Computed values

r²SCAN predicts that Ti2Co3Ir in No. 166 has a V/N of 12.8 Å^3/atom.
HSE predicts that alpha-cristobalite GeO2 (-2.4% uniaxial strain along [110], other dimensions held) has a calculated E_g^dir of 5.334 eV and a reciprocal of the direction-averaged inverse hole effective mass of 2.549 m₀. In the lab, unstrained GeO2 (rutile, P42/mnm) shows an optical gap of 5.35 eV (direct-allowed transition).
PET-OMat-S (machine-learned potential) predicts that Pb3CdSe4 in I4/mmm (I4/mmm order) has an E_f of -0.52 eV per atom.
GGA-PBEsol gives RbZnInCl6 in P312 (remark: without LO-TO splitting) a highest phonon wavenumber at q = 0 (without LO–TO splitting) of 273 cm-1.
r²SCAN gives InAl5N6 in No. 156 (-3% biaxial strain in the (0001) plane) an electron band mass of 0.49 m₀.
PBEsol+SOC predicts that MgCuZn2O4 in No. 121 has a net magnetization of 0.12 μ_B/atom.
r²SCAN+D3(BJ) gives C10H12As2O8S2 in No. 2 a V/N of 10.5 Å^3/atom.
optB86b-vdW predicts that SrPdO3 in No. 194 (on the lattice of BaPdO3) has a calculated E_g^dir of 1.761 eV.
PET-OMat-S (machine-learned potential) predicts that Sc5S6 in No. 12 has an incompressibility of 80 GPa.
BLYP gives Cu3AgIn5 in No. 119 (+4.5% shear strain between [001] and [100]) an electronic density of states near the Fermi level (within about 0.2 eV) of 0.330 states/eV per atom.
GGA-PBEsol predicts that Au2ZnIn3 in No. 224 has a frequency of the lowest Γ-point optical mode (negative values denote imaginary frequencies) of 37.11 cm-1.
r²SCAN predicts that 4H-SiC (+2.4% shear strain between [1-100] and [0001]) (remark: doubtful) has an electron band mass of 0.35 m₀. Experiment gives unstrained SiC (4H, P63mc) an electron mass of 0.36 m_e (conductivity).
GGA-PBEsol predicts that GeSe2 in No. 60 has a calculated density of 5.636 g/cm^3, a nearest-neighbor distance averaged over all atoms of 2.524 Å, a lattice parameter a of 5.694 Å, a b-axis lattice constant of 6.661 Å, a lattice constant c of 7.164 Å and an average distance from the Se site to its 3 nearest neighbors of 2.642 Å. When GeSe2 (orthorhombic) is measured, the density is 4.345 g/cm³.
SevenNet-0 (machine-learned potential) predicts that FeCu8 in I4/mmm has a V/N of 11.8 Å^3/atom.
HSE gives Li2AgAsI6 in No. 148 (at 2 GPa) a dilatation ΔV/V of -8.161 %.
rVV10 gives C4N5S3 in No. 2 a V/N of 13.6 Å^3/atom. Experimentally, C4N5S3 (P-1) has a volume of 13.91 Å³/atom (293 K, diffraction).